With r²SCAN+rVV10, we obtain for the (101) surface of BaCaSi in Pnma a surface energy of 0.7 J/m².

With r²SCAN+rVV10, we obtain for ScTe<sub>4</sub> (scandium telluride) in P4/mcc a density of 5.91 g/cm^3, a ΔE vs. competing phases of 67 meV atom⁻¹, a cohesive energy of the solid of 3.50 eV atom⁻¹ and a density of states at the Fermi energy of 0.36 per eV per atom.

In the lab, CeAg2Si2 (I4/mmm) shows an ordered moment of 0.93 μB (for Ce). Calculations on CeAg2Si2 in I4/mmm, tetragonal with DFT-r2SCAN (remark: the magnetic order is undecided) yield a maximum magnetic moment on an individual atom of 0.92 μB, a magnetic polarization J of 0.00 T and a spin polarization ratio at the Fermi energy (absolute value) of 0.00 %.

Calculations on the Cs-Ag-Cd compound Cs<sub>2</sub>AgCd in R3m with DFT-r2SCAN yield a ρ<sub>ph</sub>(300 K) along the best-conducting direction (r2SCAN, SOC-corrected where applicable) of 25.83 μΩ cm.

With DFT-r2SCAN, we obtain for SrZn<sub>2</sub>O<sub>3</sub> (strontium zinc oxide) in Cmc2<sub>1</sub> (temperature: 300) a r2SCAN Boltzmann-transport lattice thermal conductivity κ<sub>l</sub> along the best-conducting direction at 300 K of 5.44 W/(m·K), a r2SCAN-BTE orientationally averaged lattice thermal conductivity at 300 K in the isotopically pure limit of 4.59 W/(m·K), a 4-phonon to total scattering rate ratio for heat-carrying modes (phonon BTE, r2SCAN, 300 K) of 8.6 %, a r2SCAN BTE mean free path Λ<sub>50</sub> at 50% thermal conductivity accumulation at 300 K of 16.9 nm, a phononic thermal conductivity κ<sub>ph</sub> parallel to the crystallographic a axis at 300 K from the BTE at the r2SCAN level of 3.44 W/(m·K) and a lattice thermal conductivity along the b axis at 300 K (BTE, r2SCAN) of 4.73 W/(m·K).

With DFT-r2SCAN, we obtain for Y4InSe3 in R-3m (spin-orbit: if heavy) an electrical resistivity due to phonon scattering at 300 K along the least resistive direction of 64.83 μΩ cm, a ρ<sub>max</sub>/ρ<sub>min</sub> over crystal directions of 1.15, a ρ<sub>ph</sub>(77 K) from Ziman's formula (r2SCAN, with any SOC correction) of 14.88 μΩ cm, a temperature coefficient of the phonon-limited resistivity at 300 K (r2SCAN, with any spin-orbit correction) of 0.345 % per K, a r2SCAN Drude scattering time τ of electrons at 300 K, including any SOC correction of 5.2 fs and a plasma frequency (r2SCAN, with any SOC correction) of 3.64 eV.

With DFT-r2SCAN, we obtain for the Mn-Ga-Al compound Mn<sub>3</sub>Ga<sub>2</sub>Al in Cmmm a heat of formation of -0.3 eV atom⁻¹.

With DFT-HSE06, we obtain for Si<sub>7</sub>C in P-43m an aa component of the lattice thermal conductivity tensor at 300 K (phonon Boltzmann equation, DFT-HSE06) of 95.39 W/(m·K), a HSE06-BTE κ<sub>l</sub> ∥ b at 300 K of 95.39 W/(m·K), a c-axis κ<sub>l</sub> at T = 300 K obtained by solving the BTE at the HSE06 level of 95.39 W/(m·K), a Λ<sub>50</sub> at 300 K (phonon BTE, HSE06) of 262.2 nm, an orientation-averaged phonon thermal conductivity at 300 K excluding phonon-isotope scattering (BTE with the HSE06 hybrid functional) of 100.57 W/(m·K) and a fraction of the scattering of heat-carrying phonons arising from four-phonon (4ph) processes in an HSE06 Boltzmann transport calculation at 300 K of 4.7 %.

With r²SCAN+DMFT at 600 K with a fixed double counting, we obtain for Mn<sub>5</sub>Ge<sub>3</sub> (manganese germanide) in P6<sub>3</sub>/mcm a relative change in resistivity for a tenfold reduction in the assumed scattering rate of 2 %, a DMFT power factor in the paramagnetic state at 600 K of 0.1 μW/(cm K²) and an electronic thermal conductivity κ<sub>e</sub> in the paramagnetic state at 600 K from DMFT of 7.1 W/(m·K).

With a calculation of effective masses (r²SCAN on HSE06's structure, without spin-orbit coupling), we obtain for Ti<sub>3</sub>SnO<sub>8</sub> (titanium tin oxide) in Immm an electron DOS mass of 1.42 m_0, a hole DOS mass of 2.01 m_0, an average hole effective mass of 1.95 m_0, a smallest vertical gap to the next band up among states near the conduction band edge of 0.14 eV, a minimum directional electron effective mass of 0.73 m_0 and an effective electron mass m<sub>n</sub>* in the direction of largest mass of 5.73 m_0.

With HSE06 with spin-orbit coupling, we obtain for ScSe3 in Cmcm a HSE06 band gap including spin–orbit coupling of 0.00 eV and a HSE06 topologically non-trivial gap of 0.00 eV.

Measurements on YAsO4 (I41/amd) find a bulk modulus of 142 GPa (zircon, powder, 300 K, high-pressure XRD). Calculations on zircon-type yttrium arsenate with r²SCAN+rVV10 yield a K<sub>0</sub> of 145 GPa.